DFT results

## LiScF₄ [R3̄m]
PET-OMat-S (machine-learned potential) results
atomic volume: 11.5 A^3/atom

## GeScSbSe₄ [R3m]
vdW-DF-C09 results
atomic volume: 24.3 A^3/atom

## HfCoNi₂Si₄ [Pm]
PET-OMAD-S (machine-learned potential) results
atomic volume: 12.9 A^3/atom

## InP, +1.5% biaxial strain in the (001) plane
CHGNet 0.3.0 (machine-learned potential) results
atomic volume: 26.6 A^3/atom
lab value: unstrained InP (F-43m): volume 25.03 Å³/atom (diffraction)

## Al₃PAs₂ [Imm2]
LDA results
atomic volume: 21.5 A^3/atom

## MnTe [Fm3̄m]
LDA results
remark: not the ground state
atomic volume: 21.8 A^3/atom
lab value: MnTe (P63/mmc): volume 25.70 Å³/atom (300 K, diffraction)

## MnCr₂O₄ [F4̄3m], +2% biaxial strain in the (001) plane
SevenNet-0 (machine-learned potential) results
atomic volume: 11.4 A^3/atom
lab value: unstrained MnCr2O4 (Fd-3m): volume 10.72 Å³/atom (diffraction)

## ScAlN₂ [P4/mmm], -2% uniaxial strain along [100]
PBEsol results
atomic volume: 9.8 A^3/atom

## MgGd₂Pd₂ [P4/mbm]
PBE+U results
atomic volume: 23.2 A^3/atom

## SnGe₄SeTe₄ [R3m], +1.2% biaxial strain in the (0001) plane
rVV10 results
atomic volume: 29.6 A^3/atom

## InGaSb₂ [P3m1]
PBE results
atomic volume: 33.2 A^3/atom

## Sn₂GeSiO₈ [Cmm2]
rigid-ion Morse (force field) results
atomic volume: 10.4 A^3/atom

## CLYC (Cs₂LiYCl₆)
PBEsol results
atomic volume: 27.8 A^3/atom
lab value: volume 28.82 Å³/atom (diffraction)

## PbSrTi₂O₆ [P4mm], +3% uniaxial strain along [110]
WC results
atomic volume: 12.2 A^3/atom

## ZnSeCl [P2₁/m]
LDA results
atomic volume: 21.2 A^3/atom

## TaWCo₆ [P6̄m2], -3% uniaxial strain along [0001]
PBEsol results
atomic volume: 11.1 A^3/atom

## Cu₂TlSe₂ [I4/mmm], +2.4% biaxial strain in the (100) plane
PET-MAD-S 1.6 (machine-learned potential) results
atomic volume: 21.8 A^3/atom

## W₂NbMoGe₂Si₆ [Pm], +1% biaxial strain in the (001) plane
PBEsol results
atomic volume: 14.2 A^3/atom

## PdSe [P6₃/mmc]
PBEsol results
atomic volume: 17.9 A^3/atom
lab value: PdSe (P42/mbc): volume 19.50 Å³/atom (153 K, diffraction)

## WC-type MoP, -0.75% biaxial strain in the (0001) plane
CHGNet 0.3.0 (machine-learned potential) results
atomic volume: 14.5 A^3/atom
lab value: unstrained MoP (P-6m2): volume 14.35 Å³/atom (diffraction)

## VMn₃O₈ [Pmmm], +1% biaxial strain in the (010) plane
PBE results
atomic volume: 9.7 A^3/atom

## Sn2GeSi [P3m1]
PBEsol results
atomic volume: 27.6 A^3/atom

## PtNiGeSi [Pmn21], -0.8% uniaxial strain along [001]
PBEsol results
atomic volume: 14.0 A^3/atom

## GaAlAsSb [Pmm2], -2.25% uniaxial strain along [100]
PET-OMat-S+D3(BJ) (machine-learned potential) results
atomic volume: 25.5 A^3/atom